compound & symmetry & case & experimental value & theory & remark & result \\
\hline
Ni₂GeSi & Pmc2₁, no. 26 & -0.5% biaxial strain in the (010) plane & - & DFT (PBE) & - & cell volume per atom 12.9 A^3/atom \\
kesterite-type CZTS & - & - & - & HSEsol & - & calculated electronic band gap 1.24 eV \\
SiGeO₄ & I4₁md, no. 109 & +2% uniaxial strain along [001] & - & HSE06@PBE & - & calculated minimum vertical band gap 4.778 eV \\
CuAlI₄ & - & sheet & - & HSE03 & - & electron affinity (EA) 4.20 eV \\
SnTiS4 & P3m1 & on the lattice of SnGeS4 & - & GW (G0W0 from PBE) & - & calculated minimum vertical band gap 1.614 eV \\
hexagonal tungsten carbide & P-6m2, no. 187 & - & volume = 10.38 Å³/atom (diffraction) & PET-OMat-S (machine-learned potential) & - & cell volume per atom 10.6 A^3/atom \\
RbMgScN2 & P-4m2 & - & - & DFT-LDA & - & ΔEf -1.06 eV/atom \\
GeZr₂SiO₈ & Imm2, no. 44 & - & - & DFT (PBE) & - & cell volume per atom 11.0 A^3/atom \\
AuAg₂In₃ & Fmm2, no. 42 & - & - & DFT (PBE) & doubtful & density of states N(E) averaged over approximately EF ± 0.2 eV 0.305 states/eV per atom \\
germanium-IV & - & +3% biaxial strain in the (110) plane & Ge (δ, cubic, Ia-3): density = 5846 kg/m³ (metastable, decompressed from high pressure) & DFT (r2SCAN) & - & crystal density 5.458 g/cm^3; average nearest-neighbour interatomic distance 2.448 Å; shortest Ge–X distance (X in the first shell) 2.446 Å; longest center-to-vertex distance in the Ge coordination polyhedron 2.573 Å; εzz (z normal to the (110) plane) -1.347 % \\
TiMo2 & I4/mmm & - & - & EAM (force field) & - & K0 201 GPa \\
half-Heusler HfPtGe & F-43m & - & - & DFT (PBE) & - & cell volume per atom 19.6 A^3/atom \\
Fe₅Co₂Pt₂Mn & P4/mmm, no. 123 & - & - & PET-OMat-S (machine-learned potential) & without LO-TO splitting & top zone-centre optical mode 263 1/cm \\
MnNiP & P-62m, no. 189 & - & - & RPBE & - & magnetization M 0.74 μ_B/atom \\
CuAu-ordered AlGaAs₂ & - & - & - & HSE06@PBE & - & calculated electronic band gap 1.57 eV \\
carbon dioxide & Ima2, no. 46 & +2% biaxial strain in the (010) plane & - & HSE06@PBE & - & calculated minimum vertical band gap 9.270 eV \\
InScO₃ & R32, no. 155 & +2.25% shear strain between [1-100] and [0001] & - & HSEsol & - & calculated electronic band gap 4.38 eV \\
HfSi₂N₄ & Cc, no. 9 & - & - & DFT (PBE) & - & calculated minimum vertical band gap 2.124 eV \\
rock-salt GaAs & Fm-3m & - & - & DFT-LDA & - & density of states N(E) averaged over approximately EF ± 0.2 eV 0.540 states/eV per atom; mean Fermi velocity ⟨vF⟩ 9.764 10⁵ m/s \\
ZrCo6Ge6 & P6/mmm & +2% biaxial strain in the (0001) plane & - & DFT (PBE) & - & εzz (z normal to the (0001) plane) -1.061 % \\
HfNbGe₄ & F222, no. 22 & - & - & DFT (PBEsol) & - & calculated electronic band gap 0.00 eV \\
Ge₃S₂Se & I4/mmm, no. 139 & - & - & SevenNet-0 (machine-learned potential) & without LO-TO splitting & top zone-centre optical mode 154 1/cm \\
SrBaPb₂S₆ & I-42m, no. 121 & at 2 GPa & - & DFT (PBEsol) & - & cell volume per atom 26.6 A^3/atom \\
GeSi2O6 & C2 & - & - & HSE06@PBE & - & calculated electronic band gap 6.49 eV \\
tetragonal BaTiO3 & P4mm & - & band gap = 3.3 eV (n-type) & hybrid DFT (HSE06) & - & calculated electronic band gap 3.14 eV \\
BaAl₂SnO₆ & R32, no. 155 & - & - & DFT (PBE) & - & hole conductivity effective mass (directional harmonic mean) 1.200 m_0 \\
B₃N₂Sb & P31m, no. 157 & - & - & GW (G0W0 from PBE) & - & calculated minimum vertical band gap 2.624 eV \\
MnBi₂Te₄ & - & sheet, +1.5% biaxial strain in its plane & - & DFT (PBEsol) & - & calculated electronic band gap 0.64 eV \\
ZrWN₂ & R-3m, no. 166 & on the lattice of ZrTiN2 & - & PW91 & - & density of states N(E) averaged over approximately EF ± 0.2 eV 0.448 states/eV per atom; mean Fermi velocity ⟨vF⟩ 6.403 10⁵ m/s \\
33R-silicon carbide & - & +3% uniaxial strain along [11-20] & unstrained SiC (α, hexagonal, P63mc): hole mass = 1 m_e & GFN1-xTB (tight binding) & - & hole conductivity effective mass (directional harmonic mean) 0.870 m_0 \\
zirconia & Ccce, no. 68 & on the lattice of TiO2 & - & DFT (r2SCAN) & - & average nearest-neighbour interatomic distance 1.988 Å; average distance from the Zr site to its 6 nearest neighbors 2.114 Å \\
CsCl-type TiCu & - & - & TiCu (P4/mmm): volume = 14.08 Å³/atom (diffraction) & DFT (PBE) & - & cell volume per atom 14.7 A^3/atom \\